KI [Fm-3m]
functional: r²SCAN+rVV10
theoretical band gap E_g: 4.58 eV
lab value: band gap = 6.2 eV (B1 (NaCl-type))

KLu₃F₁₀ [Fm-3m]
functional: r²SCAN0
theoretical band gap E_g: 10.37 eV

NaP₄N₇ [C2/c]
functional: HSE06 hybrid DFT
theoretical band gap E_g: 5.75 eV

Sr₂Se₃ [P-1]
functional: HSE06 hybrid DFT
theoretical band gap E_g: 1.89 eV

Sc₂ZrWO₈ [I-4]
functional: DD-r²SCANH with spin-orbit coupling
theoretical band gap E_g: 4.79 eV

dehydroxylated pyrophyllite (Al₂Si₄O₁₁)
functional: HSE06 hybrid DFT
theoretical band gap E_g: 6.12 eV

CuSbSe [Pmn2₁]
functional: HSE06 hybrid DFT
theoretical band gap E_g: 0.00 eV

CsCaPO₄ [P2₁/m]
functional: r2SCAN meta-GGA
theoretical band gap E_g: 5.70 eV

Li2SrSnSe4 [I-42m]
functional: evGW0
theoretical band gap E_g: 3.48 eV

Mg₄CdSe₅ [R3m]
functional: GW (G0W0@r²SCAN)
theoretical band gap E_g: 3.21 eV

B1 CeSb
functional: r2SCAN meta-GGA
theoretical band gap E_g: 0.00 eV
lab value: band gap = 0 eV (a metal, no gap)

LiLa(CN₂)₂ [P2₁/m]
functional: HSE06 hybrid DFT
theoretical band gap E_g: 4.27 eV

Ag2SiS3 [P21/c]
functional: HSE06 hybrid DFT
theoretical band gap E_g: 2.52 eV

Zr₃SnO₈ [P-43m]
functional: evGW0
theoretical band gap E_g: 6.31 eV

Ba6N3H2Br [C2/m]
functional: HSE06 hybrid DFT
theoretical band gap E_g: 2.08 eV

In3AlP4 [I-42m]
functional: GW (G0W0@HSE06)
theoretical band gap E_g: 2.29 eV
lab value: In3AlP4 (alloy, P63mc): band gap = 2.05 eV (nanostructure, 300 K, cathodoluminescence)

ZrAs2 [Pnma]
functional: r2SCAN meta-GGA
theoretical band gap E_g: 0.00 eV

Pb₂PtO₄ [Pbam]
functional: HSE06 hybrid DFT
theoretical band gap E_g: 1.11 eV

strontium hexaferrite (SrFe₁₂O₁₉)
functional: r²SCANh
theoretical band gap E_g: 2.16 eV
lab value: smallest direct gap = 1.7 eV

TbMgCo₄ [F-43m]
functional: r2SCAN meta-GGA
remark: 4f levels left out
theoretical band gap E_g: 0.00 eV

LiInSe₂ [R-3m]
functional: HSE06 hybrid DFT
theoretical band gap E_g: 1.63 eV
lab value: LiInSe2 (Pna21): band gap = 2.83 eV (300 K, UV-vis-NIR transmission)

α-Si3N4 [P31c]
functional: r²SCAN+rVV10
theoretical band gap E_g: 5.30 eV
lab value: optical gap = 5.6 eV (powder, diffuse reflectance edge)

tetragonal CsN₃
functional: HSE06 hybrid DFT
theoretical band gap E_g: 5.49 eV

TeBr [C2/m]
functional: optB86b-vdW
theoretical band gap E_g: 0.62 eV